Simulation summary

- TiHf<sub>4</sub>C<sub>5</sub> (I4/m, tetragonal), (1 0 0)-oriented surface, 14.4 Å film: SG4 (remark: doubtful: it includes the strain energy of another functional's geometry) surface energy σ 2.73 J/m^2
- Zr2VN3 (Immm), (010) surface, 4.5 Å film: DFT (PBEsol) average distance from each atom to its closest neighbor 2.139 Å, film thickness (nucleus to nucleus) 2.659 Å, minimum atomic pair distance r<sub>min</sub> 2.118 Å
- Zn<sub>5</sub>SeTe<sub>4</sub> (Cm, monoclinic), (0 1 0)-oriented surface, 8.5 Å film: BEEF-vdW electron affinity 3.72 eV
- ZrSHCl (R3m, rhombohedral): mBEEF (remark: doubtful: it includes the strain energy of another functional's geometry) E<sub>form</sub> -1.44 eV/atom
- VPO<sub>5</sub>, 2D slab: HSE06 hybrid DFT calculated widest band gap in the vicinity of the Fermi level 3.332 eV, calculated gap between the highest occupied and lowest unoccupied levels 3.332 eV
- Co<sub>3</sub>RhRu<sub>2</sub> (P3m1, trigonal): DFT (PBEsol) unit-cell edge length a 2.621 Å, c 12.19 Å, crystal density 11.03 g/cm^3, average distance from each atom to its closest neighbor 2.493 Å, minimum atomic pair distance r<sub>min</sub> 2.415 Å
- ScAg8Zn2 (C2/m), (110) surface, 11.9 Å film: HSE06 hybrid DFT (remark: doubtful: it includes the strain energy of another functional's geometry) surface energy σ 1.14 J/m^2
- keatite (SiO<sub>2</sub>), arsenic incorporated on the silicon sublattice (site 1 of 2), 1 in 12: HSE06 hybrid DFT substitution energy E<sub>sub</sub> 6.96 eV
- Cd<sub>5</sub>S<sub>4</sub>Se (R-3m, rhombohedral): r2SCAN meta-GGA unit-cell edge length a 3.889 Å, c 47.64 Å
- Zn<sub>3</sub>Mg<sub>2</sub>Se<sub>2</sub>Te<sub>3</sub> (Cm, monoclinic), indium incorporated on the zinc sublattice (site 1 of 3), 1 in 9: r2SCAN+D3(BJ)-ATM substitution energy E<sub>sub</sub> 1.34 eV
- La2CrO6 (C2/c): BEEF-vdW calculated min. direct gap 2.255 eV [measured: band gap = 2.39 eV (powder, diffuse reflectance absorption edge)]
- LuBiO4 (P21/c), (001) surface, 7.6 Å film: r2SCAN meta-GGA average distance from each atom to its closest neighbor 2.086 Å, film thickness (nucleus to nucleus) 6.627 Å, minimum atomic pair distance r<sub>min</sub> 2.021 Å